Dy₃Li₃Si₂Ge in No. 189 by PBEsol -> density of states within about 0.2 eV of the Fermi level 2.647 states/eV per atom, spin polarisation near the Fermi level -89.26 %, largest spin moment on one atom 4.770 μB
ScIrRh₂ in No. 123 by PBEsol+SOC -> density of states within about 0.2 eV of the Fermi level 0.980 states/eV per atom
Hf₂PdO in No. 63 by PBEsol -> density of states within about 0.2 eV of the Fermi level 0.313 states/eV per atom
cubic perovskite BaPbO₃ by HSE06 -> density of states within about 0.2 eV of the Fermi level 0.075 states/eV per atom
ZrMo2SiC4 in P3m1, -0.5% biaxial strain in the (11-20) plane by TM -> density of states within about 0.2 eV of the Fermi level 0.342 states/eV per atom
MoRh₃Co₂ in No. 187 by r2SCAN -> density of states within about 0.2 eV of the Fermi level 0.744 states/eV per atom, spin polarisation near the Fermi level -29.37 %, largest spin moment on one atom 2.058 μB
Hf₅ZrGa₂O₂ in No. 38 by HISS -> density of states within about 0.2 eV of the Fermi level 0.372 states/eV per atom
Hf₃Zr₃RuBi₂ in No. 189 by LDA -> density of states within about 0.2 eV of the Fermi level 0.949 states/eV per atom
RhIn₂ in No. 225 by HSEsol -> density of states within about 0.2 eV of the Fermi level 0.421 states/eV per atom, mean Fermi velocity 10.59 10⁵ m/s
PuNTe in No. 129, +3% biaxial strain in (001), no Poisson relaxation by HSE06 -> density of states within about 0.2 eV of the Fermi level 0.386 states/eV per atom, spin polarisation near the Fermi level 8.73 %, largest spin moment on one atom 3.702 μB
Co₂Pt₂Ni₃ in No. 65 by PBEsol -> density of states within about 0.2 eV of the Fermi level 1.263 states/eV per atom, spin polarisation near the Fermi level -69.99 %, largest spin moment on one atom 1.789 μB
Cu₄AgSn in No. 5 by TM -> density of states within about 0.2 eV of the Fermi level 0.284 states/eV per atom
Y2W in I4/mmm by r²SCAN+SOC -> density of states within about 0.2 eV of the Fermi level 1.336 states/eV per atom, mean Fermi velocity 3.158 10⁵ m/s
NbMo₂S₄ in No. 12 by MS-PBEl -> density of states within about 0.2 eV of the Fermi level 0.348 states/eV per atom
Ir₅Cu in No. 123 by PBEsol+SOC -> density of states within about 0.2 eV of the Fermi level 0.949 states/eV per atom
WAs₂ in No. 140, with the lattice vectors of WSb₂ by r2SCAN -> density of states within about 0.2 eV of the Fermi level 0.731 states/eV per atom
Hf₅Bi₄ in No. 87, under biaxial strain of +0.8% in the (001) plane by HSE06 -> density of states within about 0.2 eV of the Fermi level 0.687 states/eV per atom, energy relative to the unstrained cell 1.126 meV/atom, mean in-plane stress, positive in tension 0.948 GPa
ScZr₂Au₃Al₃ in No. 38, with the lattice vectors of ScZr₂Cu₃Al₃ by HSE06 -> density of states within about 0.2 eV of the Fermi level 0.277 states/eV per atom
Re₃Fe₃Ga₂ in No. 47, with the lattice vectors of Mn₃Fe₃Ga₂ by PBEsol -> density of states within about 0.2 eV of the Fermi level 1.111 states/eV per atom, spin polarisation near the Fermi level -21.77 %, largest spin moment on one atom 1.761 μB
Rh3ReAs4 in Pm, -1% biaxial strain in the (001) plane by r²SCAN+SOC -> density of states within about 0.2 eV of the Fermi level 0.461 states/eV per atom
Ru7Pt in Fmm2 by LAK -> density of states within about 0.2 eV of the Fermi level 0.812 states/eV per atom
Ca5Au4Mg in P4/mmm by LDA -> density of states within about 0.2 eV of the Fermi level 0.690 states/eV per atom
double perovskite Ba₂FeMoO₆, under biaxial strain of -0.8% in the (110) plane by r2SCAN -> density of states within about 0.2 eV of the Fermi level 0.178 states/eV per atom, spin polarisation near the Fermi level -100 %, largest spin moment on one atom 3.889 μB, energy relative to the unstrained cell 1.846 meV/atom, mean in-plane stress, positive in tension -2.552 GPa [experiment: Ba2FeMoO6 (Fm-3m): ordered moment 4.1 μB (for Fe, give or take 0.1, at 10 K, by neutron diffraction, on a powder)]
Cd₂WNbN₄ in No. 187, at 2.5 gigapascals by PBEsol -> density of states within about 0.2 eV of the Fermi level 0.346 states/eV per atom